Calculated properties

TiSeTe, 2D sheet by PBEsol => mean in-plane Young's modulus of the sheet 33.11 N/m
Cu6SbAsSe8 (Amm2) by MS2 (remark: doubtful: it includes the strain energy of another functional's geometry) => energy of mixing from Cu3SbSe4 and Cu3AsSe4 in the I-42m structure 2.824 meV/atom
NbWS4 (Cm), 2D sheet, thickness of 2 layers by r2SCAN+D3(BJ) => cleavage energy 0.50 J/m²
TiNiGa (10-10) surface (P-62m), film 11.6 angstroms in thickness by r2SCAN => work function 4.31 eV
Sr-122 (101) surface (I4/mmm), film 3.8 angstroms in thickness by LDA (remark: doubtful) => ionization potential 4.63 eV
Sn2ZrPtS8, 2D sheet by HSE06 => ionization potential 7.03 eV
HgSiN2 (11-20) surface (P3m1), film 6.3 angstroms in thickness by PBE (remark: doubtful: the cells may differ in a second way, such as a distortion that only some of them made, so their differences needn't come from the stated change) => mean distance to the nearest neighbour 1.846 Å, distance between the film's outermost nuclei 6.501 Å, shortest distance between two atoms 1.755 Å
Na2Au2PbGe (Cm) by PBE => lowest optical phonon at the zone centre (negative if imaginary) 38.80 cm⁻¹
rutile titanium dioxide (100) surface, film 11.5 angstroms in thickness by PBE => ionization potential 7.66 eV [experiment: TiO2 (P42/mnm): ionisation energy = 7.57 eV (single crystal, (001) face, UPS work function plus XPS valence-band edge)]
KTiS2 (11-20) surface (R-3m), film 5.5 angstroms in thickness by PBE => net moment 0.08 μB per atom
GeSiO4 (Cmmm), N substituting for O (N_O) (next to 1 Ge and 2 Si), biaxial ε_∥ = +1% on (001) ≡ {001}_tet, 12.5% N by PBEsol => net spin moment of the cell 1 μB
6R-calcium disilicide (11-20) surface (R-3m), film 3.9 angstroms in thickness by PBE+D3 (remark: doubtful: it includes the strain energy of another functional's geometry) => surface energy 1.01 J/m²
cristobalite-type germanium dioxide (P4_12_12), N substituting for O (N_O), 1 of 16 replaced by PBEsol => net spin moment of the cell 1 μB, largest spin moment on one atom 0.600 μB
silver tin diselenide (R-3m) by PBEsol => density of states within about 0.4 eV of the Fermi level 0.283 states/eV per atom
SnSiO4 (C222_1) by HSE06@PBE => theoretical smallest direct gap 4.840 eV
SiGe (Imm2), (110) surface, 3.4 Å film, hydrogen-capped by r2SCAN => electron affinity 3.00 eV
Mg2ZnO3 (010) surface (Immm), film 8.6 angstroms in thickness by PBEsol0 => electron affinity 1.76 eV
AlBN2 (010) surface (Pmc2_1), film 10.1 angstroms in thickness by PBEsol => ionization potential 5.32 eV
HfTiGe2Te8 (Cm), 2D sheet, 1-layer-thick film by HSE06 => theoretical smallest direct gap 1.218 eV
Hf3Zr2N5 (C2/m), neutral Zr vacancy, 30-atom cell by revPBE => density of states within about 0.4 eV of the Fermi level 0.263 states/eV per atom
GeSi2N4 (P2_1/m), Ga substituting for Ge (Ga_Ge), 1 of 4 replaced by PBEsol => substitution energy 1.01 eV
TiIn (P4/mmm) by PBEsol => lattice constant a 2.962 Å, lattice constant c 4.191 Å, density 7.347 g/cm³, mean distance to the nearest neighbour 2.962 Å, shortest distance between two atoms 2.962 Å
AuBe5-type ZrNi5, Ti substituting for Zr (Ti_Zr), 1 of 4 replaced by PBE => largest spin moment on one atom 0.234 μB
Li4PtPdGa2 (R3m), neutral Ga antisite on the Pt site (Ga_Pt), 32-atom simulation cell by LDA => density of states within about 0.4 eV of the Fermi level 0.329 states/eV per atom